First-principles data

MgRhPdGa in F-43m was studied in HSE, where its formation energy equals -0.89 eV per atom.
Within GGA-PBEsol, W3Ta2CN4 in No. 187 is found to have a formation energy of -0.54 eV per atom.
SnTiHfBa3O9 in No. 156 was studied in vdW-DF-cx, where its formation energy equals -3.19 eV per atom.
Within MACE-MPA-0 (machine-learned potential), In2Hg2Cu2Te3S3 in No. 1 is found to have a formation energy of -0.29 eV per atom.
Within DFT-LDA, Ba3SrS4 in No. 123 (remark: doubtful: it includes the strain energy of another functional's geometry) is found to have a formation energy of -2.21 eV per atom.
Within GGA-PBEsol, Al2VTi2 in No. 38 is found to have a formation energy of -0.26 eV per atom.
Within PET-OMat-S (machine-learned potential), AuTa in No. 129 is found to have a formation energy of -0.08 eV per atom.
GaNi6As in No. 123 was studied in rev-vdW-DF2, where its formation energy equals -0.26 eV per atom.
Ti2SiGe in No. 65 was studied in rSCAN, where its formation energy equals -0.51 eV per atom.
Within r²SCAN, Zr4N3O in No. 65 is found to have a formation energy of -2.12 eV per atom.
Within DFT-LDA, chalcostibite copper antimony disulfide is found to have a formation energy of -0.37 eV per atom. Measurements on it find a formation enthalpy of -126.9 kJ/mol (powder, 298 K, EMF with a Cu+ solid electrolyte).
ZnAgKSeS in No. 2 was studied in GGA-PBEsol (remark: doubtful: it relaxed to a cell whose proportions differ from the given one's by over 8%), where its formation energy equals -0.69 eV per atom.
ZnAl2Mo3V6 in No. 71 was studied in HSE, where its formation energy equals -0.10 eV per atom.
Within HSE, tantalum monohydride in No. 66 (remark: doubtful: it includes the strain energy of another functional's geometry) is found to have a formation energy of -0.25 eV per atom.
Within r2SCAN+rVV10, Al2CuZr2 in No. 127 (remark: doubtful: it includes the strain energy of another functional's geometry) is found to have a formation energy of -0.41 eV per atom.
Within GGA-PBEsol, Au3Ge in Pm-3m is found to have a formation energy of 0.08 eV per atom.
Within GGA-PBEsol, Sn2GeSi in No. 122 is found to have a formation energy of 0.08 eV per atom.
SnRhTa in No. 216 was studied in r²SCAN, where its formation energy equals -0.52 eV per atom.
Within WC, AlGa2B3N2P4 in No. 8 (remark: doubtful: it includes the strain energy of another functional's geometry) is found to have a formation energy of -0.42 eV per atom.
HgZnCuBS4 in No. 82 was studied in GGA-PBEsol, where its formation energy equals -0.46 eV per atom.
K2RbFrOBr2 in No. 107 was studied in HSE, where its formation energy equals -1.53 eV per atom.
Within TM, TaTlK2Se4 in No. 121 is found to have a formation energy of -0.94 eV per atom.
Within WC, AlB2-type hafnium diboride is found to have a formation energy of -1.06 eV per atom. Experimentally, HfB2 (P6/mmm) has a formation enthalpy of -80 kcal/mol (298 K).
Ga2AlP2Bi in No. 119 was studied in DFT-LDA (remark: doubtful: it includes the strain energy of another functional's geometry), where its formation energy equals -0.22 eV per atom.
Within MACE-MPA-0 (machine-learned potential), Ga2Sc6O in No. 225 is found to have a formation energy of -1.00 eV per atom.
MoVSi4 in No. 12 was studied in DFT-LDA (remark: doubtful: it includes the strain energy of another functional's geometry), where its formation energy equals -0.53 eV per atom.
Within GGA-PBEsol, In3B2P2As3 in No. 160 is found to have a formation energy of 0.20 eV per atom.
Within AM05, Ni3W in No. 139 is found to have a formation energy of -0.11 eV per atom.
TiWSiGe3 in No. 5 was studied in DFT-LDA (remark: doubtful: it includes the strain energy of another functional's geometry), where its formation energy equals -0.29 eV per atom.
Within GGA-PBEsol, In6GaP2As5 in No. 160 is found to have a formation energy of -0.21 eV per atom.
CaAlSiO4F in C2/c was studied in SevenNet-0+D3(BJ) (machine-learned potential), where its formation energy equals -3.26 eV per atom. As measured, CaAlSiO4F (C2/c) has a formation enthalpy of -2733 kJ/mol (298.15 K, thermodynamic retrieval using the calorimetric entropy).
Within r²SCAN, TaZr2C3 in No. 164 is found to have a formation energy of -0.99 eV per atom.